YInGa2O6 in R3, no. 146 was studied in SevenNet-l3i5 (machine-learned potential), where its compression modulus equals 165 GPa.

ZrAl in R-3m, no. 166 was studied in PBE, where its average volume per atom equals 20.2 Å^3/atom.

Within r2SCAN, ordered CdS0.5Se0.5 in Cm, no. 8 is found to have a directionally averaged hole effective mass (harmonic mean) of 0.366 m_0.

ordered Cd0.5Zn0.5Te in P3m1, no. 156 was studied in PBEsol, where its calculated band-gap energy equals 0.75 eV.

Within WC, Au2Sn in P6_3/mmc, no. 194 (remark: doubtful: it includes the strain energy of another functional's geometry) is found to have a formation energy of -0.04 eV atom⁻¹.

Within AM05, Ba2YTaF12 in C222 (+1% uniaxial strain along [010]) is found to have a calculated band-gap energy of 4.79 eV.

Within r2SCAN, BaTl2 in P6/mmm, no. 191 is found to have a ρ of 8.629 g cm⁻³, a mean distance to the closest neighbouring atom of 3.295 angstrom, a unit-cell parameter a of 5.317 angstrom, a unit cell dimension c of 4.293 angstrom and an average Tl-site bond length (3 nearest neighbors) of 3.070 angstrom.

Within r2SCANh, ordered Sc0.5In0.5N in P-6m2, no. 187 (+2.4% [0001] uniaxial strain) is found to have a calculated smallest direct gap of 1.629 eV.

Zn4VN4 in P-43m, no. 215 was studied in PBEsol, where its average volume per atom equals 11.5 Å^3/atom.

Within MACE-MPA-0 (machine-learned potential), BaCaTi2O6 in R3m, no. 160 is found to have a softest optical mode frequency at q = 0 (negative if unstable) of -120.5 cm^-1.

Within PBEsol, Ge3Si3C2 in Pmm2 (+3.6% biaxial strain in the (001) plane) is found to have a unit-cell parameter a of 3.540 angstrom, a b of 3.707 angstrom, a unit cell dimension c of 19.75 angstrom, a ρ of 4.181 g cm⁻³, a mean distance to the closest neighbouring atom of 2.132 angstrom and a shortest center-to-vertex distance in the Ge coordination polyhedron of 2.126 angstrom.

Within PBEsol, BaGeSi in R3m, no. 160 is found to have a formation energy of -0.33 eV atom⁻¹.

Within PET-OMat-S (machine-learned potential), In2GaAlAs4 in Pm, no. 6 is found to have an average volume per atom of 26.5 Å^3/atom.

Within PET-OMat-S (machine-learned potential), ScTaFe3Pt3 in P-4m2 (+2% biaxial strain in the (001) plane) is found to have a ΔE vs. the undeformed cell of 6.701 meV atom⁻¹ and an average in-plane stress (tensile positive) of 3.334 GPa.

In2TeS in Fmmm (+1.6% biaxial strain in the (001) plane) was studied in PET-MAD-S 1.6 (machine-learned potential), where its average volume per atom equals 30.5 Å^3/atom.

Within PBE+D3(BJ), KCuH2O2 in C2 (at 10 GPa) (remark: doubtful) is found to have a directionally averaged hole effective mass (harmonic mean) of 2.692 m_0.

delta-TiN (-0.8% [111] uniaxial strain) was studied in GFN1-xTB (tight binding), where its average volume per atom equals 9.1 Å^3/atom. Measurements on unstrained TiN (Fm-3m) find a volume of 9.49 Å³/atom (diffraction).

Within MACE-MPA-0 (machine-learned potential), Hf2ZrTaO8 in Pmm2, no. 25 ((001) in-plane biaxial strain of -1%) is found to have an average volume per atom of 11.1 Å^3/atom.

Within PBE, zinc-blende CdS is found to have a G_H of 17.40 GPa, a Hill Young's modulus E_H of 47.09 GPa, an elastic modulus C11 of 66.54 GPa, an elastic modulus C12 of 46.96 GPa and an elastic modulus C44 of 25.56 GPa. As measured, CdS (P63mc) has a Young's modulus of 41 GPa (polycrystal, 298 K). As measured, CdS (hexagonal, P63mc) has a shear modulus of 15 GPa (293 K, polycrystal average from single-crystal data).

V2TaNbO8 in Imm2 (spins ferromagnetic) was studied in PBEsol, where its average volume per atom equals 10.8 Å^3/atom.

FeSi-type OsSi in P2_13, no. 198 was studied in PET-MAD-S 1.6+D3(BJ) (machine-learned potential), where its average volume per atom equals 13.2 Å^3/atom. In the lab, OsSi (P213) shows a volume of 13.22 Å³/atom (diffraction).

Within PBEsol, Nb3AsP2 in C2, no. 5 ((001) in-plane biaxial strain of +1.6%) is found to have a calculated band-gap energy of 0.00 eV.

Within PET-MAD-S 1.6 (machine-learned potential), HfSiC2 in Cm, no. 8 ((001) in-plane biaxial strain of -2%) is found to have a ΔE vs. the undeformed cell of 13.65 meV atom⁻¹ and an average in-plane stress (tensile positive) of -9.443 GPa.

Within PET-OMat-S+D3(BJ) (machine-learned potential), TlGaSSe in P-6m2, no. 187 (remark: without LO-TO splitting) is found to have an ω_max(Γ) of 307 cm^-1.

Si2GeSb4 in P2_1/m, no. 11 was studied in PBE, where its average volume per atom equals 32.9 Å^3/atom.

Within r2SCAN, Mg2ZnO3 in P-3m1, no. 164 (uniaxial [0001] strain of -3.6%, laterally clamped) (remark: without LO-TO splitting) is found to have an ω_max(Γ) of 657 cm^-1.

WS2 in P6_3/mmc, no. 194 ((0001) in-plane biaxial strain of +2.4%) was studied in HSE06, where its calculated band-gap energy equals 1.29 eV. When unstrained WS2 (P63/mmc) is measured, the band gap is 1.4 eV (bulk, indirect).

Within SevenNet-l3i5 (machine-learned potential), Mn2CoNi in P2/m, no. 10 is found to have a softest optical mode frequency at q = 0 (negative if unstable) of 101.6 cm^-1.

BaPtGe in P213 was studied in PBE, where its ρ equals 8.375 g cm⁻³, its mean distance to the closest neighbouring atom equals 2.727 angstrom, its unit-cell parameter a equals 6.849 angstrom and its average Ge-site bond length (3 nearest neighbors) equals 2.465 angstrom. Experiment gives it a = 6.747 Å (chiral cubic, single crystal, 300 K, x-ray diffraction).

K2NiF4-type Ca2SiO4 ((110) in-plane biaxial strain of -1%) was studied in rigid-ion Morse (force field), where its ΔE vs. the undeformed cell equals 2.852 meV atom⁻¹ and its average in-plane stress (tensile positive) equals -4.239 GPa.

Within optB88-vdW, GaAlSe3 in Imma, no. 74 is found to have an average volume per atom of 22.7 Å^3/atom.

Within PBEsol, Sr3HfTi2O9 in P4/mmm, no. 123 (remark: doubtful: it includes the strain energy of another functional's geometry) is found to have a formation energy of -3.30 eV atom⁻¹.